According to MACE-MPA-0 (machine-learned potential), Cu<sub>5</sub>Ge in #12 ((100) in-plane biaxial strain of -2.4%) has a V/N of 12.2 Å³/atom.
At the PET-MAD-S 1.6 (machine-learned potential) level, MgCdHg<sub>2</sub>Se<sub>4</sub> in #2 shows a V/N of 27.2 Å³/atom.
According to HSE06, Zr<sub>4</sub>C<sub>2</sub>PSe in #187 has a V/N of 15.9 Å³/atom.
According to rev-vdW-DF2, NbSn<sub>2</sub>Te<sub>6</sub> in #12 has a V/N of 30.3 Å³/atom.
According to PBEsol, Ni<sub>2</sub>Al<sub>3</sub> in #139 has a V/N of 12.5 Å³/atom.
At the PBEsol level, ScPd6In2 in P-62m shows a V/N of 16.2 Å³/atom.
According to r2SCAN, Ca<sub>2</sub>Sc<sub>3</sub>GaB<sub>4</sub>O<sub>14</sub> in #146 has a V/N of 15.1 Å³/atom.
According to PET-OMAD-S (machine-learned potential), CaAg2Al in P63/mmc has a V/N of 20.6 Å³/atom.
At the rev-vdW-DF2 level, VPtS<sub>2</sub>Se<sub>2</sub> in #6 shows a V/N of 19.3 Å³/atom.
At the r2SCAN level, Fr8Pd4SbAs3 in Imm2 shows a V/N of 39.9 Å³/atom.
At the GFN1-xTB (tight binding) level, Mo2HfPtSe8 in P2/m (at 2 GPa) (remark: doubtful: it relaxed to a cell whose proportions differ from the given one's by over 8%) shows a V/N of 20.3 Å³/atom.
At the r2SCAN level, Mg<sub>2</sub>Zn<sub>4</sub>Se<sub>5</sub>Te in #8 shows a V/N of 24.9 Å³/atom.
At the r2SCAN level, RbIF in I4/mmm shows a V/N of 30.4 Å³/atom.
At the HISS level, Ca<sub>2</sub>Pb<sub>4</sub>Se<sub>3</sub>S<sub>3</sub> in #10 shows a V/N of 26.9 Å³/atom.
According to PBEsol, TiCrAl<sub>6</sub> in #123 has a V/N of 14.8 Å³/atom.
According to rVV10, C10H12N2O8S2 in P-1 has a V/N of 10.3 Å³/atom. Experimentally, it has a volume of 10.53 Å³/atom (diffraction).
At the PET-OMat-S (machine-learned potential) level, Ag2CuS2 in P21/c (at 8 GPa) shows a V/N of 16.6 Å³/atom.
According to CHGNet 0.3.0 (machine-learned potential), FeCoSi in #62 has a V/N of 10.7 Å³/atom.
According to PET-OMat-S (machine-learned potential), Cr3Si-type Nb<sub>3</sub>Sb has a V/N of 18.8 Å³/atom. When it is measured, the volume is 18.24 Å³/atom (diffraction).
According to PET-OMAD-S (machine-learned potential), Sc<sub>5</sub>GaN<sub>6</sub> in #123 has a V/N of 10.9 Å³/atom.
According to r2SCAN, In<sub>3</sub>B<sub>2</sub>As<sub>2</sub>Sb<sub>3</sub> in #8 has a V/N of 25.1 Å³/atom.
According to optB88-vdW, CuInSn in P4mm (at 4 GPa) has a V/N of 20.4 Å³/atom.
At the MS-PBEl level, CaAs in #194 (initially wurtzite) shows a V/N of 34.6 Å³/atom. Experiment gives CaAs (P-62m) a volume of 26.39 Å³/atom (diffraction).
According to HSE06, Mg<sub>3</sub>P<sub>2</sub> in #12 has a V/N of 19.8 Å³/atom. Experiment gives Mg3P2 (Pn-3m) a volume of 20.75 Å³/atom (diffraction).
At the r2SCAN level, Zr<sub>5</sub>NbC<sub>2</sub>As<sub>2</sub> in #38 shows a V/N of 16.9 Å³/atom.
At the SCAN+rVV10 level, MgHg<sub>2</sub>ZnS<sub>4</sub> in #160 shows a V/N of 23.0 Å³/atom.
At the PET-OMat-S (machine-learned potential) level, NbRu<sub>7</sub> in #225 shows a V/N of 14.3 Å³/atom.
According to SevenNet-l3i5 (machine-learned potential), La2ZrSn2 in Immm has a V/N of 31.0 Å³/atom.
At the r2SCAN level, Sr<sub>2</sub>PdAg in #11 shows a V/N of 29.4 Å³/atom.
At the LDA level, WCo<sub>2</sub>Ni in #123 shows a V/N of 11.0 Å³/atom.
At the PET-OMat-S+D3(BJ) (machine-learned potential) level, C<sub>14</sub>H<sub>6</sub>Br<sub>2</sub>O<sub>2</sub> in #2 (4 GPa) shows a V/N of 9.7 Å³/atom. Measurements on C14H6Br2O2 (P-1) at ambient pressure find a volume of 11.91 Å³/atom (100 K, diffraction).
According to TM, AuCu5 in P-62m has a V/N of 12.3 Å³/atom.